DFT results

r2SCAN+rVV10 predicts that KCdSbTe$_3$ (space group #11) has a V$_{zz}$(K) of 0.31 ×10²¹ V/m², an EFG asymmetry parameter η at the K site of 0.15, a K NQCC (absolute value) of 0.454 MHz, a position of the highest-frequency peak in the potassium NQR spectrum of 0.228 MHz, a V$_{zz}$(Cd) of -2.96 ×10²¹ V/m² and an EFG asymmetry parameter η at the Cd site of 0.63.
HSE06 gives CaTi$_2$WO$_8$ (space group #12) a theoretical minimum direct band gap of 3.64 eV, a theoretical band gap with SOC of 3.41 eV and a theoretical lowest direct bandgap including spin-orbit interaction of 3.63 eV.
r2SCAN gives AgPdCl$_2$F$_4$ (space group #2) a relative change in magnetic moment per unit volumetric strain, (dM/M)/(dV/V) of 0.05 and a bulk modulus under hydrostatic loading of 31.8 GPa.
r2SCAN predicts that Mn$_4$GaC$_2$As (space group #187) has a bulk modulus B$_0$ of 156 GPa.
r2SCAN+U+rVV10 predicts that HgFeBrF4 (space group C2/m) has an electron effective mass m* of 42.00 m0.
r2SCAN+U+rVV10 predicts that Rb$_2$WSCl$_5$ (space group #107) has an enthalpy of formation of -1.52 eV atom⁻¹.
r2SCAN predicts that K$_3$(AsF$_6$)Cl$_2$ (space group #12) has an electron effective mass m* of 1.20 m0.
r2SCAN gives Nb$_2$VB$_6$ (space group #191) a plasma energy ħω_p of 6.64 eV, a square root of the mean-square Fermi velocity of 6.57 ×10⁵ m/s, a ρ·λ of 7.63 ×10⁻¹⁶ Ω m², a lowest plasma frequency ω$_p$ of 6.09 eV, a maximum plasma frequency of 6.90 eV and a best-axis ρλ of 6.91 ×10⁻¹⁶ Ω m².
r2SCAN+rVV10 gives Zn$_2$BrCl$_3$ (space group #25) a mean Bader charge on zinc atoms of 1.14 e, a mean Bader charge on bromine atoms of -0.50 e and a mean Bader charge on chlorine atoms of -0.59 e.
r2SCAN predicts that Ca$_2$PdN (space group #63) has a DOS at the Fermi level of 0.18 per eV per atom.
r2SCAN predicts that NaSi$_2$O$_4$(OH)·H$_2$O (space group #43) has a mean Bader charge on sodium atoms of 0.90 e, a mean Bader charge on hydrogen atoms of 0.64 e, a mean Bader charge on silicon atoms of 3.34 e and a mean Bader charge on oxygen atoms of -1.58 e.
r2SCAN predicts that SrGa$_2$Al$_4$ (space group #65) has a DOS at the Fermi level of 0.39 per eV per atom.
r2SCAN+U predicts that Ti$_2$O$_3$ (dititanium trioxide) (space group #2) has a bulk modulus B$_0$ of 180 GPa. Experimentally, Ti2O3 (R-3c) has a bulk modulus of 206 GPa (powder, synchrotron X-ray diffraction in a diamond anvil cell).
r2SCAN+U predicts that PbLaFe2O6 (space group Imm2) has a V/N of 11.9 Å^3/atom.
r2SCAN shifted to the HSE06 gap gives ZnGa2Se2S2 (space group P1) an index of refraction at 23° to the a-axis for a wavelength of 589 nm of 2.58, a refractive index at 589 nm in a direction 30° from the b axis of 2.60 and a principal index of refraction at λ = 589 nm with vibration direction 40° from c of 2.62.
r2SCAN gives Cu$_2$GaSe$_2$S (space group #9) a bulk modulus B$_0$ of 76 GPa.
r2SCAN+rVV10 gives C$_8$H$_8$BrNO (space group #2) an enthalpy of formation of -0.06 eV atom⁻¹.
r2SCAN gives TaRuAu (space group I4mm) a G of 79.1 GPa, a Young's modulus (Y) of 212 GPa, a transverse contraction ratio of 0.34, a mass density of 16.2 g/cm3, a bulk modulus under hydrostatic loading of 222 GPa and a universal elastic anisotropy index of 2.4.
r2SCAN gives Sc$_5$Sb (space group #65) a ρλ figure of merit along the worst transport axis of 23.5 ×10⁻¹⁶ Ω m² and a degree of spin polarization of the current of -3 %.
r2SCAN+U shifted to the HSE06 gap predicts that YNiPuO$_6$ (space group #163) has a theoretical absorption onset relative to the band gap of 0.06 eV, an optical absorption edge at 10 μm⁻¹ (direct transitions only) of 2.87 eV, an absorption coefficient at 589 nm from direct transitions of 0.00 per μm and a theoretical maximum power conversion efficiency of a 0.5 μm thick solar cell from direct absorption of 8.1 %.
r2SCAN gives Mn2Pd9Sn (space group P4/mmm) a stiffness matrix element C$_{11}$ of 205 GPa, a stiffness matrix element C$_{12}$ of 139 GPa, a stiffness matrix element C$_{13}$ of 145 GPa, a stiffness matrix element C$_{33}$ of 201 GPa, a stiffness matrix element C$_{44}$ of 81.6 GPa and a stiffness matrix element C$_{66}$ of 73.0 GPa.
r2SCAN+rVV10 predicts that Cs$_2$RbNbBr$_8$ (space group #10) has a conduction-band effective mass along a of 1.4 m0, an effective electron mass along c* of 22 m0 and a m$_e$* along b of 33 m0.
r2SCAN+rVV10 shifted to the HSE06 gap predicts that CsRb2Pb2Br7 (space group C2/m) has a refractive index n for 589 nm light polarised almost normal to the a–b plane of 2.01, a n$_b$(589 nm) of 2.13 and an index of refraction at 6° to the a-axis for a wavelength of 589 nm of 2.13.
r2SCAN+rVV10 gives C9H6N2O2S (space group P-1) a V/N of 10.5 Å^3/atom. When it is measured, the volume is 11.22 Å³/atom (293 K, diffraction).
r2SCAN+rVV10 gives Sr$_3$La$_3$ScSe$_8$ (space group #166) a CIELAB lightness L* of 43, a CIELAB a* of 1, a CIELAB yellow-blue coordinate b* of -11 and a CIELAB chroma C* of 11.
r2SCAN gives Zr$_5$Sn (space group #65) a Zr 4d PDOS at E$_F$ (states/eV/Zr atom) of 0.86, a Sn 5s PDOS at E$_F$ (states/eV/Sn atom) of 0.022 and a Sn 5p PDOS at E$_F$ (states/eV/Sn atom) of 0.26.
HSE06 predicts that BaFePoO$_6$ (space group #5) has a size of the largest magnetic moment inside any iron atomic sphere of 3.33 Bohr magnetons and a size of the largest magnetic moment inside any oxygen atomic sphere of 0.12 Bohr magnetons.
r2SCAN+rVV10 predicts that C$_6$S$_4$I$_4$ (space group #2) has an enthalpy of formation of 0.46 eV atom⁻¹.
r2SCAN+U gives CsPuI$_6$ (space group #2) a magnitude of m$_s$(Pu) with SOC of 4.20 Bohr magnetons.
r2SCAN gives ScHf$_2$Pd$_9$ (space group #123) a V/N of 15.7 Å^3/atom.
r2SCAN gives LaNi$_5$Al$_7$ (space group #44) an interband ε$_2$ at 3 eV of 15 and an interband ε$_2$ at 5 eV of 11.
r2SCAN predicts that KNbSi$_2$O$_7$ (space group #100) has a stiffness matrix element C$_{11}$ of 267 GPa, a stiffness matrix element C$_{12}$ of 122 GPa, a stiffness matrix element C$_{13}$ of 50.5 GPa, a stiffness matrix element C$_{33}$ of 113 GPa, a stiffness matrix element C$_{44}$ of 46.1 GPa and a stiffness matrix element C$_{66}$ of 75.8 GPa.